Computed values

Crystal; Space group; System; Method; Remark; Result; experiment
Ag1 Al2 Cu4 Ni1; R3m, #160; -; PET-OMat-S (machine-learned potential); -; "Hill shear modulus 31.82 GPa; Hill-averaged Young's modulus 88.40 GPa; elastic stiffness c11 223.0 GPa; elastic stiffness c12 100.1 GPa; elastic stiffness c13 78.32 GPa; elastic stiffness c33 236.5 GPa"; -
ordered ZnGe₁.₅Sn₁.₅O₄; P4mm, #99; -; rev-vdW-DF2; -; directionally averaged hole effective mass (harmonic mean) 1.852 m0; -
AuCuV2Se4; P-6m2; -; PET-OMat-S (machine-learned potential); -; elastic stiffness c44 11.87 GPa; -
Bi1 O6 Sc1 Ti2; R3, #146; -; MACE-MPA-0 (machine-learned potential); without LO-TO splitting; highest optical phonon frequency at Γ 484 1/cm; -
EuGe2-type SrGe₂; -; -; PET-OMAD-S (machine-learned potential); without LO-TO splitting; highest optical phonon frequency at Γ 222 1/cm; -
C2 Si1 Ti1; P6₃mc, #186; same cell size and shape as HfSiC₂; DFT (PBEsol); -; "average nearest-neighbor distance ⟨dNN⟩ 2.004 Å; average of the 4 shortest interatomic distances from the Ti site 2.083 Å"; -
La1 Li1 Mo2 O8; I-4, #82; at p = 2 GPa; HSE06@PBE; -; calculated band-gap energy 5.28 eV; -
Ge1 Se1 Sn2 Te2; P3m1, #156; -; DFT-LDA; -; calculated minimum direct band gap 0.254 eV; -
ordered Sc₀.₄In₀.₄Ga₀.₂N; R3m, #160; ε_[0001] = +2%, uniaxial; DFT (PBEsol); -; "lattice parameter a 3.176 Å; unit-cell edge length c 39.48 Å; ρ 6.636 g/cm³; average nearest-neighbor distance ⟨dNN⟩ 2.240 Å; d_min(In–first shell) 2.302 Å; maximum first-shell In–neighbour separation r_max 2.327 Å"; -
Al3 Co2 Cu1; C2/m, #12; (001)-plane biaxial strain: -1.2%; PET-OMat-S (machine-learned potential); -; "strain energy per atom 2.782 meV per atom; mean biaxial stress (tension positive) -2.983 GPa"; -
Co1 Ir1; R-3m, #166; -; r2SCAN meta-GGA; -; "D(E) averaged from about 0.4 eV below to about 0.4 eV above EF 1.114 states/eV per atom; maximum atom-resolved spin moment 2.003 μ_B"; -
PbSnHfTiO6; F-43m; at 9 GPa; HSE03; -; calculated band-gap energy 2.82 eV; -
wurtzite GaAs; P6₃mc, #186; ε_[11-20] = -2.25%, uniaxial; DFT-LDA; -; "lattice parameter a 3.968 Å; unit-cell edge length c 6.564 Å; ρ 5.449 g/cm³; average nearest-neighbor distance ⟨dNN⟩ 2.419 Å; d_min(As–first shell) 2.419 Å; maximum first-shell As–neighbour separation r_max 2.444 Å"; "unstrained GaAs (P63mc): a = 3.989, c = 6.564 Å (powder); unstrained GaAs (zinc-blende, F-43m): density = 5.317 g/cm³ (X-ray density from lattice constant)"
rutile TiO₂; -; +2.4% equibiaxial strain in (100), other strain components zero; r²SCAN0; -; calculated band-gap energy 4.29 eV; unstrained TiO2 (rutile, P42/mnm): band gap = 3.0 eV (direct)
Ni1 Ta2; Fm-3m, #225; -; SevenNet-l3i5 (machine-learned potential); -; heat of formation 0.16 eV/atom; -
ordered Ga₀.₇₅Al₀.₂₅N; Cm, #8; ordering with Cm symmetry, 29% of pairs unlike; PBE0@PBE; -; calculated band-gap energy 3.94 eV; Ga0.75Al0.25N (alloy, amorphous): optical gap = 4.1 eV (film, from transmission cutoff near 300 nm, UV-visible transmission)
FePtPdNi; Pmmm; -4.5% biaxial strain in the (010) plane, other dimensions held; DFT (PBE); -; net magnetization 1.12 μB/atom; -
Ge1 Ni3 Pt3 Si2; I-4m2, #119; (001)-plane biaxial strain: +1.5%; DFT (PBEsol); -; "lattice parameter a 3.833 Å; unit-cell edge length c 17.56 Å; ρ 11.46 g/cm³; average nearest-neighbor distance ⟨dNN⟩ 2.384 Å; d_min(Si–first shell) 2.359 Å; maximum first-shell Si–neighbour separation r_max 2.394 Å"; -
ordered Ga₀.₅Al₀.₅As; P3m1, #156; -; SCAN; -; minimum optical phonon frequency ω_min at the Γ point (imaginary modes negative) 72.41 1/cm; -
ordered Mo₀.₅W₀.₅O₃; P4mm, #99; -; PET-OMat-S (machine-learned potential); -; volume per atom 14.3 Å³ per atom; -
ScGaY2N4; P-42m; -; DFT (PBEsol); -; volume per atom 15.2 Å³ per atom; -
Ga4Cl7; R-3m; -; DFT (PBEsol); -; me* 0.66 m0; -
rock-salt CaO; -; -; rigid-ion Morse (force field); -; volume per atom 13.6 Å³ per atom; volume = 13.92 Å³/atom (300 K, diffraction)
Se2 W1; -; ultrathin sheet; DFT (PBE); -; "average nearest-neighbor distance ⟨dNN⟩ 2.548 Å; thickness between the outermost atoms 3.359 Å; lattice parameter a 3.318 Å; average of the 6 shortest interatomic distances from the W site 2.548 Å"; -
Al1 Ru1; Pm-3m, #221; same cell size and shape as HfRu; MACE-MPA-0 (machine-learned potential); -; "Hill shear modulus 62.79 GPa; Hill-averaged Young's modulus 146.0 GPa; elastic stiffness c11 189.0 GPa; elastic stiffness c12 13.65 GPa; elastic stiffness c44 50.09 GPa; ν (Hill average) 0.163"; unstrained Al1 Ru1 (B2, Pm-3m): Young's modulus = 267 GPa
Al1 B1 P2; P3m1, #156; -; DFT (PBE); -; heat of formation -0.22 eV/atom; -
Cr1 Na1 P2 S7; C2, #5; -; DFT (PBEsol); doubtful: it includes the strain energy of another functional's geometry; heat of formation -0.50 eV/atom; -
Se8 Sn3 Ti1; R-3m, #166; -; DFT (PBEsol); -; heat of formation -0.49 eV/atom; -
Mg1 P2 Sn1; R3m, #160; -; DFT-LDA; -; volume per atom 24.3 Å³ per atom; -
Fe1 Pd1; R-3m, #166; -; MEAM (force field); -; volume per atom 13.7 Å³ per atom; -
NiAs-type TiAs; P6₃/mmc, #194; NiAs-type starting geometry; DFT (PBE); -; heat of formation -0.91 eV/atom; -
MoReS6; P4/m; at 2 GPa; SevenNet-l3i5 (machine-learned potential); -; volume per atom 20.8 Å³ per atom; -